Calculated properties

Q: What does PBEsol give for tetragonal CsRh2As2(100) surface (I4/mmm) (8.0 Å slab)?
A: The E_vac − EF is 3.83 eV.

Task: estimate the HSE06 result for tetragonal MoIr2(101) surface (I41/amd) (7.6 Å slab).
Answer: E_vac − EF 4.78 eV

Q: What does HISS give for hexagonal Mg3Y3CuZn2(10-10) surface (P-62m) (6.4 Å slab)?
A: The E_vac − EF is 2.98 eV.

Q: What does HSE06 give for orthorhombic Au3In5Sn(100) surface (Imm2) (9.2 Å slab)?
A: The E_vac − EF is 4.28 eV.

Q: What does r2SCAN give for monoclinic Mg4Co(001) surface (C2/c) (7.8 Å slab) (remark: doubtful)?
A: The E_vac − EF is 3.48 eV.

Q: What does PBEsol give for hexagonal TiAgIn(11-20) surface (P63/mmc) (7.0 Å slab)?
A: The E_vac − EF is 4.56 eV.

Task: estimate the MS-B86bl result for rhombohedral Sc2SiSe(11-20) surface (R-3m) (11.3 Å slab).
Answer: E_vac − EF 3.81 eV

Q: What does r2SCAN give for L12 TaRh3(111) surface (Pm-3m) (4.4 Å slab)?
A: The E_vac − EF is 4.88 eV.

Task: estimate the r2SCAN result for the (100) surface of MnAl3 (P42/mnm) (9.3 Å film) (remark: doubtful).
Answer: E_vac − EF 3.80 eV

Task: estimate the optB88-vdW result for a (110)-oriented film of Ag3Al7 (approx. thickness: 12 Å, orientation: {551} (parent cubic basis), substitution: Sn for outermost Al).
Answer: E_vac − EF 4.30 eV

Q: What does LDA give for hexagonal TaW3N4(11-20) surface (P-6m2) (7.2 Å slab)?
A: The E_vac − EF is 4.43 eV.

Task: estimate the LDA result for orthorhombic ScGaAl(100) surface (Pnma) (9.9 Å slab).
Answer: E_vac − EF 2.93 eV

Task: estimate the BEEF-vdW result for rhombohedral Ca4Mg3(10-10) surface (R-3) (8.6 Å slab).
Answer: E_vac − EF 3.17 eV

Q: What does N12 give for rhombohedral MgRh4Zn3(11-20) surface (R-3m) (10.6 Å slab)?
A: The E_vac − EF is 4.36 eV.

Task: estimate the HSE06 result for tetragonal TiIrAl2(100) surface (I-4m2) (11.7 Å slab).
Answer: E_vac − EF 4.37 eV

Task: estimate the r2SCAN result for the (001) surface of Ti2Ni3 (Cmcm) (6.4 Å film).
Answer: E_vac − EF 4.24 eV

Task: estimate the HSE06 result for tetragonal Ti2NbPd(110) surface (P4/mmm) (4.5 Å slab).
Answer: E_vac − EF 4.14 eV

Q: What does r2SCAN give for tetragonal Ca2Mg5Y(100) surface (I4/mmm) (8.0 Å slab)?
A: The E_vac − EF is 3.41 eV.

Q: What does mBEEF give for the point defect Br_Se in a sheet of PtSSe (1-in-12 replacement) (remark: doubtful)?
A: The E_vac − EF is 5.21 eV.

Task: estimate the WC result for the (101) surface of NbW3Mo2 (P4/mmm) (12.0 Å film).
Answer: E_vac − EF 3.64 eV

Q: What does PBEsol give for rhombohedral VMoF6(10-10) surface (R-3) (7.4 Å slab)?
A: The E_vac − EF is 5.72 eV.

Q: What does r2SCAN give for the (010) surface of Y6C2N (C2/m) (3.5 Å film)?
A: The E_vac − EF is 2.80 eV.

Task: estimate the PBEsol result for the neutral point defect Vac_S (site 1 of 3) in a sheet of TaWS3Se (cell size N_atoms = 36) (remark: doubtful).
Answer: E_vac − EF 5.54 eV

Q: What does OFR2 give for orthorhombic BaPdZn2(110) surface (Cmcm) (11.8 Å slab)?
A: The E_vac − EF is 3.51 eV.

Task: estimate the PBEsol result for a (110)-oriented film of FeIr4Zn (roughly 8 Å in thickness, outermost Fe sites occupied by Mn).
Answer: E_vac − EF 5.25 eV

Q: What does r2SCAN give for a (101)-oriented film of Rh5Al (approx. thickness: 11 Å, orientation: {331} (parent cubic basis), substitution: Co for outermost Rh) (remark: doubtful)?
A: The E_vac − EF is 4.44 eV.

Q: What does BLYP give for tetragonal Ti2NbCN2(100) surface (I4mm) (6.1 Å slab)?
A: The E_vac − EF is 2.83 eV.

Task: estimate the r2SCAN+SOC result for the (100) surface of TiTa2W2Mo4 (C2/m) (19.2 Å film).
Answer: E_vac − EF 4.28 eV

Q: What does PBEsol give for the (100) surface of LaMnSi (P4/nmm) (6.0 Å film)?
A: The E_vac − EF is 2.77 eV.
When LaMnSi (P4/nmm) is measured, the work function is 3.2 eV.

Task: estimate the PBEsol result for tetragonal Ti3PdNi2(110) surface (P4/mmm) (7.9 Å slab).
Answer: E_vac − EF 4.03 eV

Task: estimate the HISS result for tetragonal Ti2TaBi(110) surface (P4/mmm) (12.3 Å slab).
Answer: E_vac − EF 4.28 eV

Q: What does PBEsol give for a (100) film of Ti2MoAl3 (about 8 Å thick (on the ordered crystal's own axes))?
A: The E_vac − EF is 4.22 eV.